Calculated properties

Compound & Symmetry & System & Method & Remark & Result & measured \\
\hline
CaZnPb$_2$As$_4$ & I$\bar{4}$ & - & HSE06 hybrid DFT & doubtful: it includes the strain energy of another functional's geometry & formation energy from the elements -0.20 eV atom⁻¹ & - \\
In$_6$AlAs$_7$ & R3m & - & PET-OMat-S (machine-learned potential) & without LO-TO splitting & ω$_{max}$(Γ) 338 cm⁻¹ & - \\
K$_2$Na$_2$SiCN$_4$ & Cm & - & PET-OMat-S (machine-learned potential) & - & volume 18.6 Å^3/atom & - \\
Ta$_5$Ru & Cmmm & - & r2SCAN meta-GGA & - & formation energy from the elements -0.20 eV atom⁻¹ & - \\
Ga$_3$PO$_7$ & R3m & - & r²SCAN+D4 & - & volume 11.0 Å^3/atom & volume 11.06 Å³/atom (293 K, diffraction) \\
K$_2$SeI$_4$ & I4/mmm & - & AK13 & - & average high-frequency dielectric constant 3.598; directionally averaged long-wavelength refractive index 1.897 & - \\
GeSi$_9$C$_2$ & Pmm2 & - & GFN1-xTB (tight binding) & - & calculated energy band gap 0.32 eV & - \\
TiCoNiAl & F$\bar{4}$3m & - & HSE06 hybrid DFT & doubtful: it includes the strain energy of another functional's geometry & formation energy from the elements -0.75 eV atom⁻¹ & - \\
LaCuAl$_3$ & I4mm & - & DFT (PBEsol) & - & formation energy from the elements -0.48 eV atom⁻¹ & - \\
BaSrGa$_2$Al$_2$ & P4mm & - & SevenNet-0 (machine-learned potential) & without LO-TO splitting & ω$_{max}$(Γ) 199 cm⁻¹ & - \\
Au & Fm$\bar{3}$m & - & optB86b-vdW & - & DOS near E$_F$ (about ±0.2 eV) 0.288 states/eV per atom; average Fermi velocity 13.37 10⁵ m/s; orientationally averaged unscreened plasma frequency 8.870 eV; mean ρ$_0$ × λ over crystal directions 8.473 10⁻¹⁶ Ω m² & plasma energy 8.9 eV (Drude fit with constant interband permittivity) \\
SiSSe & C2/m & -1.5% biaxial strain in the (001) plane & r²SCAN+D3(BJ) & - & E$_{strained}$ − E$_{unstrained}$ 2.781 meV/atom; half-trace of the in-plane stress tensor (compression negative) -1.159 GPa & - \\
Bi$_2$Sc$_2$AlN$_5$ & R3m & - & DFT (PBEsol) & - & formation energy from the elements -0.63 eV atom⁻¹ & - \\
Sr$_2$MgBi$_2$ & Cmc2$_1$ & - & PET-MAD-S 1.6 (machine-learned potential) & without LO-TO splitting & ω$_{max}$(Γ) 227 cm⁻¹ & - \\
TiPt6Pd & P4/mmm & +2% biaxial strain in the (001) plane, other dimensions held & r2SCAN meta-GGA & - & lowest ω$_{opt}$(Γ) (< 0 if imaginary) 81.45 cm⁻¹ & - \\
NbMoSeTe3 & P3m1 & -3% biaxial strain in the (0001) plane & r²SCAN+rVV10 & without LO-TO splitting & ω$_{max}$(Γ) 297 cm⁻¹ & - \\
HfTi3CN2 & Imm2 & - & HSE03+SOC & - & DOS near E$_F$ (about ±0.2 eV) 0.514 states/eV per atom & - \\
Na$_2$CdS$_2$ & P3m1 & - & r2SCAN meta-GGA & - & electron effective mass 0.19 m_e & - \\
TaN$_2$F$_4$ & P$\bar{1}$ & - & HSE12s & - & DOS near E$_F$ (about ±0.2 eV) 0.684 states/eV per atom & - \\
YTa$_2$Ga$_4$ & I4/mmm & - & r2SCAN meta-GGA & - & ρ 9.743 g/cm³; mean nearest-neighbour (NN) spacing 2.697 Å; cell length a 6.712 Å; unit cell dimension c 5.521 Å; ⟨d⟩ from the Y site to its 4 NNs 2.897 Å & - \\
Mg$_4$SnZnO$_6$ & C2/m & - & r²SCAN-L & - & calculated minimum direct band gap 1.535 eV & - \\
TiAs$_2$S$_6$ & R3 & - & BEEF-vdW & - & volume 26.5 Å^3/atom & - \\
Sn$_3$Ge$_4$C & P3m1 & P = 3 GPa & r2SCAN meta-GGA & - & volume 23.0 Å^3/atom & - \\
AuNiSb$_2$ & P$\bar{3}$m1 & - & SevenNet-0 (machine-learned potential) & - & lowest ω$_{opt}$(Γ) (< 0 if imaginary) 39.44 cm⁻¹ & - \\